Nd3BiO6 [R-3] was studied in hybrid DFT (HSE06) (remark: 4f levels left out), where its calculated lowest direct bandgap equals 3.86 eV.

Within hybrid DFT (HSE06), KNa2BN2 [I4/mmm] is found to have a calculated lowest direct bandgap of 3.52 eV.

In experiments on CuGaO2 (Pna21), the band gap is 1.47 eV (powder, diffuse reflectance absorption edge). delafossite CuGaO2 was studied in hybrid DFT (HSE06), where its calculated lowest direct bandgap equals 3.84 eV.

TlLa5Se8 [I-4] was studied in hybrid DFT (HSE06), where its calculated lowest direct bandgap equals 2.28 eV.

Within hybrid DFT (HSE06), SrIr2P2 [P3221] is found to have a calculated lowest direct bandgap of 0.62 eV and a calculated band-gap energy (incl. SOC) of 0.51 eV.

Within HSE06+D3, Rb2GeS3 [C2/m] is found to have a calculated lowest direct bandgap of 3.52 eV, a calculated band-gap energy (incl. SOC) of 3.42 eV, a volumetric mass density of 3.24 g/cm³ and an energy relative to competing phases of -29 meV per atom.

BiBO3 [P21/c] was studied in HSE06+D3, where its calculated lowest direct bandgap equals 4.47 eV, its calculated band-gap energy (incl. SOC) equals 3.99 eV, its volumetric mass density equals 6.94 g/cm³ and its energy relative to competing phases equals 16 meV per atom.

Within hybrid DFT (HSE06), Al2CS [R-3m] is found to have a calculated lowest direct bandgap of 4.03 eV.

Within hybrid DFT (HSE06), SrNiF4 [Cmc21] is found to have a calculated lowest direct bandgap of 6.42 eV and a calculated band-gap energy (incl. SOC) of 6.36 eV.

MgNiO2 [R-3m] was studied in r²SCAN+U, where its calculated lowest direct bandgap equals 4.06 eV.

Within hybrid DFT (HSE06), ReAlGe [I4mm] is found to have a calculated lowest direct bandgap of 1.12 eV.

SrSn3O4 [P-62c] was studied in hybrid DFT (HSE06), where its calculated lowest direct bandgap equals 2.35 eV.

Experimentally, As4S4 (P21/c) has a band gap of 2.5 eV (realgar). Within hybrid DFT (HSE06), realgar (As4S4) is found to have a calculated lowest direct bandgap of 2.55 eV and a calculated band-gap energy (incl. SOC) of 2.53 eV.

Sr4CaO5 [I4/m] was studied in hybrid DFT (HSE06), where its calculated lowest direct bandgap equals 4.98 eV.

Within hybrid DFT (HSE06), Na2BaSi4 [Ima2] is found to have a calculated lowest direct bandgap of 1.69 eV and a calculated band-gap energy (incl. SOC) of 1.56 eV.

K2SeO3 [P-3] was studied in hybrid DFT (HSE06), where its calculated lowest direct bandgap equals 5.99 eV and its calculated band-gap energy (incl. SOC) equals 5.73 eV.

Within hybrid DFT (HSE06), Rb2GeTeO6 [R3] is found to have a calculated lowest direct bandgap of 4.76 eV and a calculated band-gap energy (incl. SOC) of 4.58 eV.

In experiments on SrTiO3 (cubic perovskite, Pm-3m), the smallest direct gap is 3.77 eV (single crystal, 300 K, spectroscopic ellipsometry). In experiments on SrTiO3 (perovskite, Pm-3m), the band gap is 3.1 eV (indirect). Within hybrid DFT (HSE06), SrTiO3 [P63/mmc] is found to have a calculated lowest direct bandgap of 3.34 eV and a calculated band-gap energy (incl. SOC) of 3.34 eV.

Within hybrid DFT (HSE06), InSiSe3 [R-3] is found to have a calculated lowest direct bandgap of 2.09 eV and a calculated band-gap energy (incl. SOC) of 1.73 eV.

Measurements on C (diamond, Fd-3m) find a smallest direct gap of 7.3 eV (Γ25'v to Γ15c). Within hybrid DFT (HSE06), C [Immm] is found to have a calculated lowest direct bandgap of 1.55 eV.

Within hybrid DFT (HSE06), Cu2CdGeTe3Se [Cm] is found to have a calculated lowest direct bandgap of 0.73 eV, a calculated band-gap energy (incl. SOC) of 0.56 eV, a volumetric mass density of 5.85 g/cm³ and an energy relative to competing phases of 10 meV per atom.

Within hybrid DFT (HSE06), RbAgHfTe3 [P21/m] is found to have a calculated lowest direct bandgap of 0.77 eV.

wurtzite-derived Mg2PN3 was studied in hybrid DFT (HSE06), where its calculated lowest direct bandgap equals 5.78 eV.

Within hybrid DFT (HSE06), Ba2O(SO4) [P21/c] is found to have a calculated lowest direct bandgap of 4.98 eV and a calculated band-gap energy (incl. SOC) of 4.97 eV.

CsNd2CuS4 [Cmcm] was studied in hybrid DFT (HSE06) (remark: 4f levels left out), where its calculated lowest direct bandgap equals 1.94 eV and its calculated band-gap energy (incl. SOC) equals 1.88 eV.

Within hybrid DFT (HSE06), Ba2TmGaSe5 [Cmc21] (remark: 4f levels left out) is found to have a calculated lowest direct bandgap of 1.95 eV.

Within hybrid DFT (HSE06), Al2Ge2O7 [C2/c] is found to have a calculated lowest direct bandgap of 5.61 eV, a volumetric mass density of 4.07 g/cm³ and an energy relative to competing phases of 12 meV per atom.

double perovskite Sr2AlNbO6 was studied in hybrid DFT (HSE06), where its calculated lowest direct bandgap equals 4.51 eV and its calculated band-gap energy (incl. SOC) equals 4.47 eV.

In the lab, AgInTe2 (I-42d) shows a smallest direct gap of 1.12 eV (300 K, absorption). Within r²SCAN+rVV10, AgInTe2 [I-42d] (ISPIN = 1) is found to have a calculated lowest direct bandgap of 0.56 eV.

In the lab, GaN (P63mc) shows a band gap of 3.4 eV (2H). wurtzite GaN [P63mc] was studied in hybrid DFT (HSE06), where its calculated lowest direct bandgap equals 3.25 eV.

Experiment gives ZnGeP2 (I-42d) a smallest direct gap of 2.37 eV (chalcopyrite, 300 K, A transition, pseudodirect material). chalcopyrite ZnGeP2 [I-42d] was studied in DFT (r2SCAN), where its calculated lowest direct bandgap equals 1.62 eV.

Tl2HgSnTe4 [I-42m] was studied in hybrid DFT (HSE06), where its calculated lowest direct bandgap equals 0.82 eV and its calculated band-gap energy (incl. SOC) equals 0.40 eV.